revPBE+D3(BJ) gives In (P63/mmc) an atomic volume of 26.1 A^3/atom. When In (I4/mmm) is measured, the volume is 26.14 Å³/atom (diffraction). LDA gives a neutral vacancy on the tellurium sublattice (V<sub>Te</sub>) in Ge<sub>4</sub>SSe<sub>2</sub>Te (Pm) (32-atom cell, from the pure elements) (remark: doubtful: it includes the strain energy of another functional's geometry) a formation enthalpy of 1.86 eV. PBEsol predicts that an aluminum atom occupying a germanium lattice site (Al<sub>Ge</sub>) in GeSi<sub>4</sub>C (P3m1) (1 in 4) has an average DOS within approximately ±0.4 eV of the Fermi level of 0.162 states/eV per atom. PW91 gives SnGe<sub>2</sub>SeTe<sub>2</sub> (Cm) an average electron effective mass of 0.16 mₑ. PBEsol gives a (110)-oriented surface of nickel disilicide (NiSi<sub>2</sub>) (Fm-3m) (5.7 Å film) an average nearest-neighbour interatomic distance of 2.316 Å, an extent of the slab's atomic coordinates along the surface normal of 3.928 Å and a minimum distance between any two atoms of 2.291 Å. r2SCAN gives a neutral niobium self-interstitial (Nb<sub>i</sub>) in scheelite lanthanum niobate (24-atom cell, from the pure elements) a formation enthalpy of 3.02 eV. PBEsol gives a (11-20)-oriented surface of alpha-lithium gallate (5.8 Å film) a surface energy of 1.58 J/m2. PBE gives an indium atom occupying a cadmium lattice site (In<sub>Cd</sub>) in cadmoselite (cadmium selenide) (1 in 18) an a of 4.387 Å, a length of lattice vector c of 7.175 Å, an average nearest-neighbor distance at the 4-coordinate dopant site of 2.712 Å and a relative variation of the volume per atom of 1.048 %. PBEsol predicts that a (100)-oriented surface of GaAl<sub>2</sub>N<sub>2</sub>As (I-4m2) (8.4 Å film) has a calculated bandgap of 0.00 eV. PBE+D3 predicts that the (11-20) surface of InAlPAs (P3m1) (4.1 Å film) (remark: doubtful: it includes the strain energy of another functional's geometry) has a surface energy of 0.60 J/m2. r2SCAN gives InGa<sub>4</sub>P<sub>2</sub>Sb<sub>3</sub> (Imm2) a density of 5.192 g cm⁻³, an average nearest-neighbour interatomic distance of 2.481 Å, an a of 4.195 Å, a unit-cell edge length b of 21.05 Å, a length of lattice vector c of 5.948 Å and an average distance from In to its 4 nearest neighbors of 2.671 Å. PBE gives the (11-20) surface of LiSbTe2 (R-3m) (8.5 Å film) a VBM depth below vacuum of 4.60 eV.